First-principles data

Crystal  Space group  System  Theory  Average volume per atom [Å^3/atom]  expt.
monoclinic Pd3Bi2Se2  C2/m  -  r²SCAN+rVV10  21.8  -
monoclinic TeSe5  C2  -  r²SCAN+rVV10  27.9  -
monoclinic Bi4Sb3Te  Pm  -  r²SCAN+rVV10  32.7  -
antifluorite beryllium carbide  -  -  r²SCAN  6.7  volume 6.77 Å³/atom (diffraction)
argutite (germanium dioxide)  -  -  r²SCANh  9.2  volume 9.26 Å³/atom (diffraction)
tetragonal AuSn5As4  I4/mmm  -  r²SCAN  23.7  -
orthorhombic AgCd2AlS4  Pmn2_1  -  r²SCAN  23.3  -
cubic Zr4Re2N  Fd-3m  -  r²SCAN  17.1  -
monoclinic Ca4MnFe3O10  P2_1/c  -  r²SCAN+U  12.4  -
tetragonal SrLa4Zn5  P4/mmm  -  r²SCAN+rVV10  26.5  -
monoclinic Tl2Cd2TeO6  C2/m  -  HSE  16.8  -
ZrRhCu  Cmcm  -  r²SCAN  16.1  -
triclinic SrSnGeO5  P-1  -  r²SCAN+rVV10  13.3  -
CrFe3B2  Fmm2  -  revTPSS  8.7  -
orthorhombic BaCaPb  Pnma  -  r²SCAN  38.9  -
Co2Ga3  P-3m1  -  r²SCAN  13.5  -
ZnBeSi2N4  I-4  -  r²SCAN  9.3  -
CaZnSi2O6 clinopyroxene  -  -  r²SCAN  11.1  volume 11.10 Å³/atom (298 K, diffraction)
rock-salt ZrC  Fm-3m  -  r²SCAN  13.1  volume 12.98 Å³/atom (298 K, diffraction)
monoclinic TlIn5S7  P2_1/m  -  r²SCAN+rVV10  23.1  volume 23.05 Å³/atom (diffraction)
orthorhombic Ac3InS6  Cmc2_1  -  r²SCAN+rVV10  29.2  -
orthorhombic InAsS  Pnma  -  LDA  22.8  -
tetragonal YTaCo4B4  P4/mmm  -  r²SCAN  10.6  -
rhombohedral KSn4Se8  R-3m  -  r²SCAN+rVV10  31.9  -
orthorhombic RbCuMnS2  Cmme  -  r²SCAN  21.4  -
monoclinic Ca2Ni3O8  C2/m  -  r²SCAN+U  11.0  -
orthorhombic V6Si5  Ibam  -  r²SCAN  12.9  volume 13.22 Å³/atom (diffraction)
tetragonal CuBe2GaTe4  I-4  -  r²SCAN  24.8  -
hexagonal Ta2MnAl3  P6_3/mmc  -  r²SCAN  15.2  -
monoclinic LuTiO3F  P2_1/c  spin-paired calculation  r²SCAN  11.4  -
tetragonal Sc4AsS3  I4/mmm  -  r²SCAN  18.4  -
monoclinic LaYO2(O2)  Cm  -  r²SCAN  14.1  -